Computed values

- MgZnSe2 in P-4m2, no. 115: DFT (PBEsol) mean lattice thermal conductivity at 300 K 12.79 W/(m K), lattice thermal conductivity across the c axis at 300 K 13.55 W/(m K), lattice thermal conductivity along the c axis at 300 K 11.26 W/(m K), mean lattice thermal conductivity at 300 K with a single isotope of each element 13.41 W/(m K)
- rock-salt SrSe in Fm-3m, no. 225: DFT (PBEsol) mean lattice thermal conductivity at 300 K 15.21 W/(m K), mean lattice thermal conductivity at 300 K with a single isotope of each element 16.21 W/(m K)
- SrB2C2 in I4/mcm, no. 140: DFT (PBEsol) mean lattice thermal conductivity at 300 K 31.68 W/(m K), lattice thermal conductivity across the c axis at 300 K 41.58 W/(m K), lattice thermal conductivity along the c axis at 300 K 11.88 W/(m K), mean lattice thermal conductivity at 300 K with a single isotope of each element 34.62 W/(m K)
- Sr2CaMg6Sb6 in P-31m, no. 162: PET-OMat-S (machine-learned potential) mean lattice thermal conductivity at 300 K 3.764 W/(m K), lattice thermal conductivity across the c axis at 300 K 3.793 W/(m K), lattice thermal conductivity along the c axis at 300 K 3.704 W/(m K), mean lattice thermal conductivity at 300 K with a single isotope of each element 3.798 W/(m K)
- CuAu-ordered GaAlN2, at 16 GPa: PET-OMAD-S (machine-learned potential) mean lattice thermal conductivity at 300 K 191.4 W/(m K), lattice thermal conductivity across the c axis at 300 K 210.9 W/(m K), lattice thermal conductivity along the c axis at 300 K 152.6 W/(m K), mean lattice thermal conductivity at 300 K with a single isotope of each element 215.2 W/(m K)
- TiSi3C4 in P3m1, +2.4% uniaxial strain along [0001]: PET-OMAD-S (machine-learned potential) mean lattice thermal conductivity at 300 K 129.4 W/(m K), lattice thermal conductivity across the c axis at 300 K 166.8 W/(m K), lattice thermal conductivity along the c axis at 300 K 54.83 W/(m K), mean lattice thermal conductivity at 300 K with a single isotope of each element 144.5 W/(m K)
- InAlPAs in R3m, -1% biaxial strain in the (0001) plane: PET-MAD-S 1.6 (machine-learned potential) mean lattice thermal conductivity at 300 K 33.92 W/(m K), lattice thermal conductivity across the c axis at 300 K 35.77 W/(m K), lattice thermal conductivity along the c axis at 300 K 30.24 W/(m K), mean lattice thermal conductivity at 300 K with a single isotope of each element 34.00 W/(m K)
- GeS2 in P42/nmc, no. 137: PET-OMAD-S+D3(BJ) (machine-learned potential) mean lattice thermal conductivity at 300 K 15.90 W/(m K), lattice thermal conductivity across the c axis at 300 K 23.27 W/(m K), lattice thermal conductivity along the c axis at 300 K 1.161 W/(m K), mean lattice thermal conductivity at 300 K with a single isotope of each element 16.59 W/(m K)
- ZB InP: r2SCAN meta-GGA mean lattice thermal conductivity at 300 K 76.71 W/(m K), mean lattice thermal conductivity at 300 K with a single isotope of each element 77.55 W/(m K); vs measured: thermal conductivity = 0.68 W/(cm K) (300 K, n-type)
- Pb5Se4Te in Immm, no. 71: DFT (PBEsol) (remark: doubtful) mean lattice thermal conductivity at 300 K 0.998 W/(m K), mean lattice thermal conductivity at 300 K with a single isotope of each element 1.000 W/(m K); vs measured: Pb5Se4Te (alloy, Fm-3m): thermal conductivity = 1.21 W/(m K) (300 K, laser flash)
- GeSi7 in R3m, no. 160: PET-MAD-S 1.6 (machine-learned potential) mean lattice thermal conductivity at 300 K 73.09 W/(m K), lattice thermal conductivity across the c axis at 300 K 87.85 W/(m K), lattice thermal conductivity along the c axis at 300 K 43.57 W/(m K), mean lattice thermal conductivity at 300 K with a single isotope of each element 81.52 W/(m K)
- CdO in F-43m, no. 216: r2SCAN meta-GGA mean lattice thermal conductivity at 300 K 16.49 W/(m K), mean lattice thermal conductivity at 300 K with a single isotope of each element 17.12 W/(m K)
- In5AlN6 in P31m, no. 157: PET-OMat-S (machine-learned potential) mean lattice thermal conductivity at 300 K 46.72 W/(m K), lattice thermal conductivity across the c axis at 300 K 45.16 W/(m K), lattice thermal conductivity along the c axis at 300 K 49.82 W/(m K), mean lattice thermal conductivity at 300 K with a single isotope of each element 47.04 W/(m K)
- zinc-blende CdSe in F-43m, -0.8% uniaxial strain along [111]: DFT (PBEsol) mean lattice thermal conductivity at 300 K 8.479 W/(m K), lattice thermal conductivity across the c axis at 300 K 8.434 W/(m K), lattice thermal conductivity along the c axis at 300 K 8.568 W/(m K), mean lattice thermal conductivity at 300 K with a single isotope of each element 8.776 W/(m K); vs measured: CdSe (hexagonal, P63mc): thermal conductivity = 6.9 W/(m K) (single crystal, along c, undoped); unstrained CdSe (hexagonal, point group 6mm, P63mc): thermal conductivity = 6.2 W/(m K) (single crystal, in the basal plane, 293 K); unstrained CdSe (wurtzite, P63mc): thermal conductivity = 0.09 W/(cm K) (300 K)
- MgZn2O3 in P3m1, no. 156, at 10 GPa: r2SCAN meta-GGA mean lattice thermal conductivity at 300 K 35.48 W/(m K), lattice thermal conductivity across the c axis at 300 K 38.51 W/(m K), lattice thermal conductivity along the c axis at 300 K 29.44 W/(m K), mean lattice thermal conductivity at 300 K with a single isotope of each element 38.39 W/(m K)
- CdHgS2 in P3m1, no. 156, 1 + 1 superlattice: r2SCAN meta-GGA mean lattice thermal conductivity at 300 K 2.124 W/(m K), lattice thermal conductivity across the c axis at 300 K 2.400 W/(m K), mean lattice thermal conductivity at 300 K with a single isotope of each element 2.150 W/(m K)